compound	space group	system	method	remark	result	observed
InAl$_2$Sb$_3$	Cm	-	DFT (PBE)	-	a-axis lattice constant 23.36 Å; lattice parameter b 4.507 Å; c 7.776 Å; mass density 4.592 g/cm³; mean NN distance 2.719 Å	-
Hf$_2$RuNi	P4/mmm	-	DFT (PBEsol)	-	a-axis lattice constant 3.169 Å; c 6.379 Å; mass density 13.40 g/cm³; mean NN distance 2.743 Å; minimum first-shell coordination distance d$_{min}$ of Ru 2.765 Å; maximum distance from Ru to its first-shell neighbors 2.765 Å	-
Sn2Ge2SSe3	Pm	at 3 GPa	r²SCAN+rVV10	-	a-axis lattice constant 4.359 Å; lattice parameter b 3.887 Å; c 10.86 Å; mass density 5.882 g/cm³; mean NN distance 2.570 Å; minimum first-shell coordination distance d$_{min}$ of Sn 2.586 Å	-
HfTiO$_4$	R$\bar{3}$m	-	DFT (PBEsol)	-	a-axis lattice constant 3.488 Å; c 16.77 Å; mass density 8.186 g/cm³; mean NN distance 2.084 Å	HfTiO4 (Pbcn): density = 7.21 g/cm³
MgScGaO$_4$	R3m	-	DFT (PBEsol)	-	a-axis lattice constant 3.299 Å; c 25.05 Å; mass density 4.283 g/cm³; mean NN distance 1.971 Å; minimum first-shell coordination distance d$_{min}$ of Ga 1.906 Å; maximum distance from Ga to its first-shell neighbors 1.969 Å	-
HfNbTi2O8	P-4m2	-	DFT (PBE)	-	a-axis lattice constant 3.493 Å; c 10.44 Å; mass density 6.454 g/cm³; mean NN distance 1.972 Å	-
ZnCuRh4O8	F-43m	-2.4% biaxial strain in the (111) plane	DFT (PBE)	-	a-axis lattice constant 8.560 Å; mass density 7.093 g/cm³; mean NN distance 2.019 Å; minimum first-shell coordination distance d$_{min}$ of Zn 1.994 Å; maximum distance from Zn to its first-shell neighbors 2.014 Å	-
Fe2CoNi	P4mm	+1.5% uniaxial strain along [110]	DFT (PBEsol)	-	a-axis lattice constant 2.908 Å; c 15.67 Å; mass density 8.625 g/cm³; mean NN distance 2.420 Å; minimum first-shell coordination distance d$_{min}$ of Fe 2.407 Å; maximum distance from Fe to its first-shell neighbors 2.908 Å	-
Ba2ZrTiO6	Pmm2	-0.75% uniaxial strain along [001]	DFT (r2SCAN)	-	a-axis lattice constant 4.123 Å; lattice parameter b 8.156 Å; c 4.144 Å; mass density 6.074 g/cm³; mean NN distance 2.146 Å; minimum first-shell coordination distance d$_{min}$ of Ba 2.817 Å	-
Y2InGaO6	P-6m2	-	DFT (PBEsol)	-	a-axis lattice constant 3.585 Å; c 11.80 Å; mass density 5.794 g/cm³; mean NN distance 2.057 Å; minimum first-shell coordination distance d$_{min}$ of Y 2.273 Å; maximum distance from Y to its first-shell neighbors 2.293 Å	-
RbAlO$_2$	Fd$\bar{3}$m	-	DFT (PBEsol)	-	a-axis lattice constant 8.075 Å; mass density 3.644 g/cm³; mean NN distance 2.148 Å; minimum first-shell coordination distance d$_{min}$ of Al 1.748 Å; maximum distance from Al to its first-shell neighbors 1.748 Å	a = 7.91 Å (diffraction)
NaAgClBr	R3m	+2% biaxial strain in the (0001) plane	DFT (PBE)	-	a-axis lattice constant 4.226 Å; c 19.24 Å; mass density 4.122 g/cm³; mean NN distance 2.857 Å; minimum first-shell coordination distance d$_{min}$ of Br 2.871 Å; maximum distance from Br to its first-shell neighbors 3.060 Å	-
Pt$_2$GeSi	P4/mmm	at 8 GPa	DFT (PBE)	-	a-axis lattice constant 2.975 Å; c 6.751 Å; mass density 13.64 g/cm³; mean NN distance 2.624 Å	-
Sr$_2$Mn$_2$O$_5$	Pbam	-	DFT (r2SCAN)	not the ground state	a-axis lattice constant 5.529 Å; lattice parameter b 10.86 Å; c 3.806 Å; mass density 5.306 g/cm³; mean NN distance 2.062 Å; minimum first-shell coordination distance d$_{min}$ of O 1.889 Å	a = 5.523, b = 10.761, c = 3.811 Å (diffraction, on the paper's own axes)
Ti$_2$Nb$_3$VN$_6$	Cm	-1% biaxial strain in the (001) plane	DFT (PBE)	-	a-axis lattice constant 9.641 Å; lattice parameter b 4.272 Å; c 6.133 Å; mass density 7.055 g/cm³; mean NN distance 2.092 Å; minimum first-shell coordination distance d$_{min}$ of N 2.037 Å	-
NaVTiO$_4$	Pnma	-	PBE+U	-	a-axis lattice constant 9.430 Å; lattice parameter b 3.028 Å; c 11.35 Å	-
InAlSb$_2$	R3m	-	DFT (PBEsol)	-	a-axis lattice constant 4.484 Å; c 21.97 Å; mass density 5.017 g/cm³; mean NN distance 2.707 Å	-
In	Im$\bar{3}$m	+1% uniaxial strain along [111]	DFT (PBE)	-	a-axis lattice constant 3.797 Å; mass density 6.965 g/cm³; mean NN distance 3.278 Å; minimum first-shell coordination distance d$_{min}$ of In 3.278 Å; maximum distance from In to its first-shell neighbors 3.319 Å; mean transverse normal strain -0.384 %	unstrained In (I4/mmm): density = 7.286 g/cm³ (298 K)
daubréelite (FeCr$_2$S$_4$)	-	at 2.5 GPa	DFT (PBE)	-	a-axis lattice constant 9.808 Å; mass density 4.056 g/cm³; mean NN distance 2.288 Å; minimum first-shell coordination distance d$_{min}$ of S 2.251 Å; maximum distance from S to its first-shell neighbors 2.381 Å; (V − V$_0$)/V$_0$ -2.843 %	FeCr2S4 (daubréelite, Fd-3m) at ambient pressure: density = 3.866 g/cm³ (X-ray density); FeCr2S4 (spinel, Fd-3m) at ambient pressure: a = 9.995 Å
3C-SiC	F-43m	at 6 GPa	DFT (PBE)	-	a-axis lattice constant 4.340 Å; mass density 3.257 g/cm³; mean NN distance 1.879 Å; minimum first-shell coordination distance d$_{min}$ of Si 1.879 Å; maximum distance from Si to its first-shell neighbors 1.879 Å; (V − V$_0$)/V$_0$ -2.646 %	SiC (3C zincblende, F-43m) at ambient pressure: a = 4.4 Å (300 K); SiC (β, F-43m) at ambient pressure: density = 3.2 g/cm³ (powder)
Y$_2$ZrO$_5$	Pnma	-	DFT (PBEsol)	-	a-axis lattice constant 10.59 Å; lattice parameter b 3.702 Å; c 11.43 Å; mass density 5.175 g/cm³; mean NN distance 2.114 Å; minimum first-shell coordination distance d$_{min}$ of O 1.957 Å	-
ZrMoMnOs	I$\bar{4}$m2	-	DFT (PBE)	-	a-axis lattice constant 4.474 Å; c 6.282 Å; mass density 11.42 g/cm³; mean NN distance 2.733 Å	-
BiSb$_5$Te$_9$	Cm	+1.2% biaxial strain in the (001) plane	PBE+D3(BJ)	-	a-axis lattice constant 22.58 Å; lattice parameter b 4.342 Å; c 11.05 Å; mass density 6.762 g/cm³; mean NN distance 3.046 Å; minimum first-shell coordination distance d$_{min}$ of Te 3.002 Å	-
CdHg$_2$ZnS$_4$	Amm2	-	DFT (PBEsol)	-	a-axis lattice constant 4.047 Å; lattice parameter b 8.130 Å; c 11.49 Å; mass density 6.211 g/cm³; mean NN distance 2.430 Å; minimum first-shell coordination distance d$_{min}$ of S 2.343 Å	-
HfZr$_2$N$_3$	P$\bar{3}$m1	+2% biaxial strain in the (0001) plane	DFT (PBE)	-	a-axis lattice constant 3.298 Å; c 15.62 Å; mass density 9.096 g/cm³; mean NN distance 2.291 Å; minimum first-shell coordination distance d$_{min}$ of Hf 2.269 Å; maximum distance from Hf to its first-shell neighbors 2.280 Å	-
CoNiSi$_4$	P4/mmm	-1% biaxial strain in the (001) plane	DFT (PBEsol)	-	a-axis lattice constant 3.730 Å; c 5.402 Å; mass density 5.080 g/cm³; mean NN distance 2.293 Å; minimum first-shell coordination distance d$_{min}$ of Co 2.289 Å; maximum distance from Co to its first-shell neighbors 2.289 Å	-
TlCuNiO$_2$	Pnma	-	PBE+U	-	a-axis lattice constant 6.306 Å; lattice parameter b 3.099 Å; c 16.46 Å	-
LaPb$_2$TaO$_6$	R3	-	DFT (PBE)	-	a-axis lattice constant 6.222 Å; c 14.47 Å; mass density 8.527 g/cm³; mean NN distance 2.151 Å	-
TiGaAl	I4$_1$md	+1% uniaxial strain along [001]	DFT (PBEsol)	-	a-axis lattice constant 3.889 Å; c 24.36 Å; mass density 5.214 g/cm³; mean NN distance 2.680 Å; minimum first-shell coordination distance d$_{min}$ of Ti 2.682 Å; maximum distance from Ti to its first-shell neighbors 3.039 Å	-
LiAg2CuSe2	P-6m2	-	DFT (PBEsol)	-	a-axis lattice constant 4.410 Å; c 5.810 Å; mass density 7.538 g/cm³; mean NN distance 2.657 Å	-
double perovskite Cs$_2$AgSbCl$_6$	-	-	DFT (PBE)	-	a-axis lattice constant 10.84 Å; mass density 3.688 g/cm³; mean NN distance 2.916 Å	a = 10.664 Å (single crystal, 213 K, single-crystal X-ray diffraction)
CoAu$_3$Cu$_2$Sn$_6$	P$\bar{3}$m1	-	DFT (PBEsol)	-	a-axis lattice constant 4.166 Å; c 15.93 Å; mass density 10.33 g/cm³; mean NN distance 2.633 Å	-